{"compound": "B20 MnSi", "space_group": "P213", "system": "+0.8% uniaxial strain along [111]", "expt.": "unstrained MnSi (P213): saturation moment per atom = 0.2 μB (below Curie temperature)", "method": "DFT-LDA", "magnetization M [μ_B/atom]": 0.48}
{"compound": "MnFe₂Ni₃", "space_group": "Pmmm, no. 47", "method": "DFT (PBEsol)", "magnetization M [μ_B/atom]": 1.35}
{"compound": "NaMnO₂", "space_group": "P-1, no. 2", "system": "(001)-plane biaxial strain: -2%", "method": "DFT (PBE)", "magnetization M [μ_B/atom]": 0.00}
{"compound": "Li₂VFeS₄", "space_group": "C2/m, no. 12", "method": "DFT (PBEsol)", "magnetization M [μ_B/atom]": 0.24}
{"compound": "TiSi₂", "space_group": "Fm-3m, no. 225", "method": "DFT (PBE)", "magnetization M [μ_B/atom]": 0.15}
{"compound": "La₂TiGaO₆", "space_group": "P4/mmm, no. 123", "method": "DFT (PBEsol)", "magnetization M [μ_B/atom]": 0.07}
{"compound": "PdFePtNi", "space_group": "Pmmm, no. 47", "method": "LDA (VWN)", "magnetization M [μ_B/atom]": 1.13}
{"compound": "Ba2RuSnO6", "space_group": "P4/mmm", "method": "DFT (PBE)", "magnetization M [μ_B/atom]": 0.22}
{"compound": "WCrO₄", "space_group": "Cmmm, no. 65", "system": "+1.5% uniaxial deformation along [001]", "method": "LAK", "magnetization M [μ_B/atom]": 0.00}
{"compound": "LaMn₂Si₂", "space_group": "I4/mmm, no. 139", "expt.": "net moment = 0.688 μB/atom (give or take 0.08, the ferromagnetic component of a canted order, at 3 K, by neutron diffraction, on a powder)", "method": "RPBE", "magnetization M [μ_B/atom]": 0.76}
{"compound": "MnRuPt₄Al₂", "space_group": "R-3m, no. 166", "method": "r2SCAN meta-GGA", "magnetization M [μ_B/atom]": 0.59}
{"compound": "CoCu₃", "space_group": "Cmmm, no. 65", "method": "DFT (PBE)", "magnetization M [μ_B/atom]": 0.33}
{"compound": "Ti₂CoCu", "space_group": "P4/mmm, no. 123", "system": "(100)-plane biaxial strain: +2%", "method": "DFT (PBEsol)", "magnetization M [μ_B/atom]": 0.09}
{"compound": "NbReS₄", "space_group": "P-6m2, no. 187", "method": "rev-vdW-DF2", "magnetization M [μ_B/atom]": 0.00}
{"compound": "olivine-type LiMnAsO₄", "method": "r2SCAN meta-GGA", "magnetization M [μ_B/atom]": 0.00}
{"compound": "ordered Hf₀.₅Ti₀.₅VO₄", "space_group": "Pm, no. 6", "system": "(001)-plane biaxial strain: -1%", "method": "DFT (PBEsol)", "magnetization M [μ_B/atom]": 0.17}
{"compound": "TiTaCo₈Cu₂", "space_group": "R3m, no. 160", "system": "-3% uniaxial deformation along [0001]", "method": "DFT (PBEsol)", "remark": "doubtful", "magnetization M [μ_B/atom]": 0.49}
{"compound": "defect chalcopyrite MnGa₂S₄", "method": "DFT (PBEsol)", "magnetization M [μ_B/atom]": 0.71}
{"compound": "ordered TiVS₃.₅Se₀.₅", "space_group": "Pm, no. 6", "method": "optB88-vdW", "magnetization M [μ_B/atom]": 0.11}
{"compound": "MnVO₄", "space_group": "P2₁/c, no. 14", "system": "ε_biax = +2.4% in the (010) plane, all other strains zero", "method": "DFT-LDA", "magnetization M [μ_B/atom]": 0.64}
{"compound": "ZnMnTe₂", "space_group": "P-3m1, no. 164", "method": "DFT (PBE)", "remark": "not the ground state", "magnetization M [μ_B/atom]": 1.14}
{"compound": "LaBiFe₂O₆", "space_group": "R3, no. 146", "system": "(0001)-plane biaxial strain: +2%", "method": "DFT (PBE)", "magnetization M [μ_B/atom]": 0.00}
{"compound": "MnHgSeTe", "space_group": "P3m1, no. 156", "method": "MS2", "remark": "not the ground state", "magnetization M [μ_B/atom]": 1.24}
{"compound": "V5B4C2", "space_group": "Cmmm", "method": "DFT (PBE)", "magnetization M [μ_B/atom]": 0.00}